Q: What does r2SCAN meta-GGA give for Al₃CeZn₆ in Cmcm (remark: the magnetic order is undecided)?
A: The magnetic moment per atom is 0.00 μB/atom.

Task: estimate the r2SCAN+U+rVV10 result for Rb5Fe3Cl12 in Fmm2.
Answer: magnetic moment per atom 0.00 μB/atom

Task: estimate the G0W0@HSE06 result for K₃S₂Se in P-62m (start: HSE06).
Answer: minimum direct energy gap Eg from HSE06-based G₀W₀ 4.08 eV and difference between the lowest direct and fundamental band gaps (E_dir − Eg) from G₀W₀ on top of HSE06 0.49 eV

Q: What does HSE06 hybrid DFT give for SiH2Cl2 in Cmcm?
A: The calculated direct band gap is 6.92 eV.

Task: estimate the r2SCAN+rVV10 result for As₄GeSe in P3m1.
Answer: density ρ 5.51 g/cc, formation energy with respect to competing phases 31 meV per atom, cohesion energy 3.24 eV atom⁻¹ and DOS at EF 0.09 per eV per atom

Task: estimate the r2SCAN+rVV10 result for LiCa2P in P63/mmc.
Answer: ΔEf -0.81 eV atom⁻¹

Task: estimate the r2SCAN meta-GGA result for BaAl2Te4 in P4/nbm.
Answer: density ρ 4.62 g/cc, formation energy with respect to competing phases -72 meV per atom and cohesion energy 3.70 eV atom⁻¹

Task: estimate the r2SCAN+rVV10 fit to orders, Monte Carlo result for rubidium nickel tribromide in Pm-3m.
Answer: T_N from exchange constants fitted to spin-configuration energies 599 K
Experimentally, RbNiBr3 (P63/mmc) has a Néel temperature of 21.47 K (single crystal, TN2, lower of two successive magnetic transitions, ESR).

Task: estimate the r2SCAN+U fit to orders result for Ac₂MnNiO₆ in Fm-3m.
Answer: magnon bandwidth from energy mapping 265 meV, Weiss temperature θ from a fit to spin-configuration energies 461 K and spin-wave stiffness constant from a fit to the energies of magnetic configurations 184 meV Å²

Q: What does the Hubbard-I limit (on PBEsol, with multiplets scaled to measurement) give for europium disilicate in C2/m?
A: The valence-band-to-4f charge-transfer energy is 3.4 eV and the lanthanide valence in the Hubbard-I approximation is 3.

Task: estimate the r2SCAN meta-GGA result for Na5Au(CO3)3 in P-1.
Answer: mean atomic volume 13.0 A^3/atom

Task: estimate the r2SCAN+U, with Eu²⁺ and U = 5 eV result for Bi₂Eu₂S₃Te₂ in P-3m1.
Answer: lowest-lying empty 4f level position calculated with r2SCAN + Hubbard U 9.7 eV and r2SCAN+U energy of the highest occupied 4f state -0.5 eV

Q: What does r2SCAN meta-GGA give for CaVSbO6 in P3?
A: The calculated direct band gap is 2.20 eV.

Task: estimate the r2SCAN+rVV10 result for Be₂F₅Rb in P31m.
Answer: ΔEf -3.45 eV atom⁻¹

Task: estimate the r2SCAN+U result for Co₃MnO₄ in R-3m.
Answer: maximum local magnetic moment 4.21 μB and μ_0M_s 0.00 T

Task: estimate the r2SCAN meta-GGA result for BaReO2N in P4/mmm (no spin).
Answer: incompressibility 217 GPa